Simulation summary

- HfSiC2 (P3m1), -1% biaxial strain in the (11-20) plane: DFT-PBE frequency of the lowest Γ-point optical mode (negative values denote imaginary frequencies) 29.15 cm^-1
- Na₂SnPbI₆ (P4/m, No. 83): DFT-PBEsol theoretical band gap E_g 1.05 eV
- GaAlTe3 (Cm): DFT-PBEsol (remark: doubtful: the gap is so narrow that the bands may be inverted) orientationally averaged effective hole mass (harmonic average) 0.465 m0
- Hf₂Mo₃N₅ (R3̄m, No. 166): MACE-MPA-0 (machine-learned potential) atomic volume 11.0 Å³ per atom
- GaAl3O6 (Cm), +0.8% uniaxial strain along [001]: PW91 theoretical band gap E_g 3.45 eV; vs expt.: GaAl3O6 (alloy, R-3c): band gap = 7.88 eV (film, XPS energy-loss onset)
- Sn3GeSi (R3m), -1% biaxial strain in the (0001) plane: DFT-PBE atomic volume 30.0 Å³ per atom
- Ga₂AlAs₃ (P3m1, No. 156), -1% uniaxial strain along [11-20]: DFT-PBEsol frequency of the lowest Γ-point optical mode (negative values denote imaginary frequencies) 53.22 cm^-1
- Cd₇ZnTe₈ (P3m1, No. 156): PET-OMat-S (machine-learned potential) frequency of the lowest Γ-point optical mode (negative values denote imaginary frequencies) 14.81 cm^-1
- Zn₅SSe₃Te (Imm2, No. 44): Stillinger-Weber (force field) shear modulus (VRH average) 31.51 GPa, aggregate Young's modulus Y (VRH) 83.20 GPa, Poisson's ratio (Voigt–Reuss–Hill average) 0.320, aggregate compressional wave velocity V_P 4.821 km/s, v_t (polycrystal) 2.480 km/s, elastic Debye temperature θ_D 288.9 K
- MnFeB₈ (P2/m, No. 10), -3% uniaxial strain along [001], other dimensions held: DFT-PBE average distance from each atom to its closest neighbor 1.733 Å, shortest center-to-vertex distance in the Fe coordination polyhedron 1.964 Å, maximum first-shell bond length around iron 2.247 Å
- Sr₂MnNiO₅ (Ima2, No. 46): DFT (r2SCAN) magnetic moment 0.56 μB/atom
- Ti₃VO₈ (Cm, No. 8): PET-OMat-S (machine-learned potential) frequency of the lowest Γ-point optical mode (negative values denote imaginary frequencies) 122.4 cm^-1
- Sr₂ZrTiO₆ (I4/m, No. 87): PET-OMat-S (machine-learned potential) atomic volume 13.2 Å³ per atom
- YGa₃N₄ (Pmmm, No. 47), on the lattice of YIn3N4: DFT-PBEsol (remark: doubtful) density of states within about 0.2 eV of the Fermi energy 0.145 states/eV per atom
- CoPtNi₂ (Pmm2, No. 25): DFT-PBE atomic volume 12.4 Å³ per atom
- Sc₃Y₂N₅ (R3̄m, No. 166): DFT-PBE atomic volume 12.8 Å³ per atom